| Crystal | Space group | Functional | Remark | Result | expt. |
|---|---|---|---|---|---|
| 3R-MoS2 | - | GFN1-xTB (tight binding) | doubtful: it relaxed to a cell whose proportions differ from the given one's by over 8% | shear modulus (Hill average) 26.10 GPa; Young's modulus (Hill average) 67.23 GPa; elastic constant C11 151.0 GPa; elastic constant C12 44.09 GPa; elastic constant C13 12.33 GPa | MoS2 (phase not stated): Young's modulus = 270 GPa (2D material) |
| body-centered cubic Nb | - | CHGNet 0.3.0 (machine-learned potential) | - | shear modulus (Hill average) 9.68 GPa; Young's modulus (Hill average) 28.35 GPa; elastic constant C11 163.4 GPa; elastic constant C12 115.9 GPa; elastic constant C44 4.77 GPa; Poisson's ratio (Hill average) 0.464 | shear modulus = 38 GPa (bcc), Young's modulus = 103 GPa (bcc, 298 K), C11 = 246.5 GPa (bcc), C12 = 133.19 GPa (bcc, single crystal), C44 = 28.73 GPa (bcc, single crystal, 300 K), Poisson's ratio = 0.38 |
| SnHgSeTe | #6 | DFT (LDA) | - | shear modulus (Hill average) 15.85 GPa; Young's modulus (Hill average) 42.70 GPa; Poisson's ratio (Hill average) 0.347; longitudinal speed of sound in a polycrystal 2.870 km/s; transverse speed of sound in a polycrystal 1.389 km/s; elastic Debye temperature 155.7 K | - |
| Hg5SeTe4 | R3m | Stillinger-Weber (force field) | - | shear modulus (Hill average) 15.06 GPa; Young's modulus (Hill average) 40.55 GPa; elastic constant C11 66.15 GPa; elastic constant C12 34.23 GPa; elastic constant C13 31.62 GPa; elastic constant C33 68.29 GPa | - |
| PtPdIr2Si4 | #6 | MACE-MPA-0 (machine-learned potential) | - | shear modulus (Hill average) 83.92 GPa; Young's modulus (Hill average) 220.0 GPa | - |
| CdHgSeTe | #156 | Stillinger-Weber (force field) | - | shear modulus (Hill average) 19.50 GPa; Young's modulus (Hill average) 51.36 GPa; elastic constant C11 74.48 GPa; elastic constant C12 35.43 GPa; elastic constant C13 30.80 GPa; elastic constant C33 77.21 GPa | - |
| cubic BAs | F-43m | MACE-MPA-0 (machine-learned potential) | - | shear modulus (Hill average) 78.93 GPa; Young's modulus (Hill average) 205.5 GPa; elastic constant C11 245.5 GPa; elastic constant C12 136.8 GPa; elastic constant C44 101.3 GPa; Poisson's ratio (Hill average) 0.302 | shear modulus = 128 GPa (zincblende, single crystal, averaged), Young's modulus = 388 GPa (cubic, single crystal), C11 = 285 GPa (cubic, single crystal, 298 K), C12 = 79.5 GPa (cubic, single crystal, 298 K), C44 = 173 GPa (single crystal, 295 K, picosecond interferometry), Poisson's ratio = 0.22 (cubic) |
| wurtzite GaP | P63mc | MACE-MPA-0 (machine-learned potential) | - | shear modulus (Hill average) 42.13 GPa; Young's modulus (Hill average) 107.7 GPa; energy relative to the zinc blende structure 8.04 meV/atom; Poisson's ratio (Hill average) 0.278; Vickers hardness (empirical estimate) 6.362 GPa; longitudinal speed of sound in a polycrystal 5.870 km/s | GaP (F-43m): Young's modulus = 140 GPa, Poisson's ratio = 0.31 (single crystal), nanoindentation hardness = 10.9 GPa (load 0.01 N), longitudinal speed of sound = 6.3 km/s; GaP (zincblende, F-43m): shear modulus = 58 GPa (isotropic polycrystal average) |
| Co2CuAg | #156 | PET-OMat-S (machine-learned potential) | - | shear modulus (Hill average) 52.71 GPa; Young's modulus (Hill average) 140.6 GPa; elastic constant C11 239.4 GPa; elastic constant C12 123.5 GPa; elastic constant C13 81.72 GPa; elastic constant C33 225.9 GPa | - |
| InGaTe2 | #187 | PET-OMAD-S+D3(BJ) (machine-learned potential) | - | shear modulus (Hill average) 14.04 GPa; Young's modulus (Hill average) 36.82 GPa; elastic constant C11 62.41 GPa; elastic constant C12 23.12 GPa; elastic constant C13 17.23 GPa; elastic constant C33 53.58 GPa | - |
| Li3FeN2 | #72 | PET-OMat-S (machine-learned potential) | - | shear modulus (Hill average) 67.15 GPa; Young's modulus (Hill average) 163.1 GPa | - |
| Sc2Ru2GeSi | #31 | PET-OMAD-S (machine-learned potential) | - | shear modulus (Hill average) 46.76 GPa; Young's modulus (Hill average) 126.7 GPa | - |